[r2SCAN+SOC] ZrAg3 (P63/mmc): average volume per atom = 18.6 Å³ per atom
[r2SCAN-L] MgHfPd2 (Fm-3m), ε_biax = +3% in the (111) plane, all other strains zero: DOS near EF (about ±0.2 eV) = 0.613 states/eV per atom, mean carrier speed at the Fermi energy = 5.849 10⁵ m/s, strain-induced change in total energy = 25.95 meV/atom, mean in-plane stress σ∥ (positive = tensile) = 7.718 GPa
[MS-B86bl] CaPtPb2O6 (Cmmm), uniaxial ε_[100] = +4.5%, ε⊥ = 0: calculated VBM–CBM gap = 0.00 eV
[HISS] Zr2TaSn (Cmcm): calculated VBM–CBM gap = 0.00 eV
[HSE06] FrOsF6 (R-3m), (10-10) biaxial strain, ε = -2%: calculated VBM–CBM gap = 3.71 eV
[r2SCAN+D3(BJ)] merenskyite (palladium ditelluride): average volume per atom = 24.3 Å³ per atom [observed: volume = 23.90 Å³/atom (113 K, diffraction)]
[r2SCAN+SOC] Cd3ZnSTe3 (P3m1): average volume per atom = 31.0 Å³ per atom
[SCAN] PbMg2ZnSe4 (Pm) (remark: doubtful: it includes the strain energy of another functional's geometry): heat of formation = -0.95 eV/atom
[HSE06+D3] fluorite-type strontium chloride (Fm-3m), -1.6% [110] uniaxial strain: average volume per atom = 28.1 Å³ per atom [observed: unstrained SrCl2 (Fm-3m): volume = 28.30 Å³/atom (diffraction)]
[HISS] NaLiSrSiO4 (I-4): electron effective mass m* = 0.47 m0
[HSE06] CdAl2 (Fm-3m): B0 = 56 GPa
[PBEsol] Cs2Rb2AuI2Cl (P2/m): B0 = 11 GPa